Nb2TiCN2 in No. 6 / optB88-vdW / calculated E_g: 0.0 eV
WSe2, sheet / HSE06@PBE (remark: doubtful: the step to a band edge, which was taken from another method's bands, may not hold here) / calculated E_g: 2.2 eV
MgSiN2 in P3m1 / revPBE+D3(BJ) / calculated E_g: 1.7 eV; vs expt.: MgSiN2 (wurtzite-type superstructure, orthorhombic, Pna21): band gap 5.6 eV (powder, X-ray absorption and emission spectroscopy)
SrBaHf2O6 in P4/mmm / PBE0@PBE / calculated E_g: 6.2 eV
CaZrIr4 in F-43m, 1 + 1 superlattice / DFT (r2SCAN) / calculated E_g: 0.0 eV
HfNbCN in No. 160 / RPBE / calculated E_g: 0.0 eV
In2TeSe, isolated sheet, 2L, θ = 0°, Se-over-hollow registry / hybrid DFT (HSE06) / calculated E_g: 1.4 eV
PtSe2, isolated sheet, bilayer, parallel stacking, Se over Pt / DFT (PBE) / calculated E_g: 0.7 eV
Sc2V2AlGaAs2 in No. 6, m/n superlattice, m = 1, n = 1 / DFT (PBE) / calculated E_g: 0.0 eV
Rb2Li2SeS in No. 99, m/n superlattice, m = 1, n = 1 / HSE06@PBE / calculated E_g: 3.5 eV
InGaTe2, isolated sheet, bilayer, 0° twist, Te atop Te / r²SCAN+D4 / calculated E_g: 1.4 eV
MoWS2Te2 in P3m1, 2 + 2 superlattice / DFT (PBEsol) / calculated E_g: 0.3 eV
InGaS2, sheet / HSE06@PBE / calculated E_g: 2.8 eV
CrSe2, isolated sheet, bilayer, 180° twist, Se on top of Cr / r²SCAN+rVV10 / calculated E_g: 0.0 eV
WS2, sheet, two layers, parallel, S over S / hybrid DFT (HSE06) / calculated E_g: 2.3 eV
LaScAl2O6 in No. 123, m/n superlattice, m = 2, n = 2 / DFT (PBEsol) / calculated E_g: 1.7 eV
SnSi2 in No. 141 / PBE0 / calculated E_g: 1.3 eV
CoRh in No. 123, m/n superlattice, m = 1, n = 1 / DFT (r2SCAN) / calculated E_g: 0.0 eV
CuI, isolated sheet, bilayer, parallel stacking, I over Cu / HSE03 / calculated E_g: 2.9 eV
SnGeSi4 in No. 119, m/n superlattice, m = 1, n = 1 / PBE0 / calculated E_g: 1.6 eV
La2Br3Cl3 in No. 174, m/n superlattice, m = 3, n = 3 / HSE06@PBE / calculated E_g: 5.8 eV
HfSe2, isolated sheet, bilayer, 0° twist, Se atop Se / PBE0@PBE / calculated E_g: 1.9 eV
BiTeF in P63mc / DFT (r2SCAN) / calculated E_g: 1.5 eV
BaSrTi2O6 in No. 99, m/n superlattice, m = 2, n = 2 / hybrid DFT (HSE06) (remark: doubtful: the step to a band edge, which was taken from another method's bands, may not hold here) / calculated E_g: 3.2 eV; vs expt.: Ba0.5Sr0.5TiO3 (alloy, Pm-3m): optical gap 3.96 eV (film)
Sb2Se3, isolated sheet, 180°-twisted bilayer with Se directly above non-interfacial Se / PBE0@PBE / calculated E_g: 0.9 eV
Co2NiIrAl4 in No. 123, m/n superlattice, m = 2, n = 2 / DFT (PBEsol) / calculated E_g: 0.0 eV
GaS, isolated sheet, bilayer, 180° twist, S on top of S / HSEsol / calculated E_g: 2.9 eV
BiSbSe3 in No. 9 / DFT (PBE) / calculated E_g: 0.7 eV
SiGeC6 in No. 115, m/n superlattice, m = 2, n = 2 / GFN1-xTB (tight binding) / calculated E_g: 2.6 eV
ZnCdHg2S4 in No. 6, m/n superlattice, m = 2, n = 2 / PBE0@PBE / calculated E_g: 2.0 eV
Al2VSbO8 in P3m1, 1 + 1 superlattice / MS2 / calculated E_g: 3.3 eV
CdCl2, isolated sheet, bilayer, 180° twist, Cl on top of Cd / DFT-LDA / calculated E_g: 3.6 eV